GGA-PBE gives NbTiSiGe [Pmmm] a mean atomic volume of 16.0 Å3/atom.
Experimentally, PtPb (P63/mmc) has a volume of 21.49 Å³/atom (diffraction). GGA-PBE predicts that hexagonal PtPb has a mean atomic volume of 23.2 Å3/atom.
GGA-PBEsol predicts that WMo4C5 [Amm2] ((001) biaxial strain, ε = -1.6%) has a DOS near E_F (about ±0.2 eV) of 0.202 states/eV per atom, an elastic strain energy of 14.48 meV atom⁻¹ and an avg. in-plane stress (+ = tension) of -14.51 GPa.
MACE-MPA-0 (machine-learned potential) gives GeSiO4 [P321] a mean atomic volume of 17.4 Å3/atom.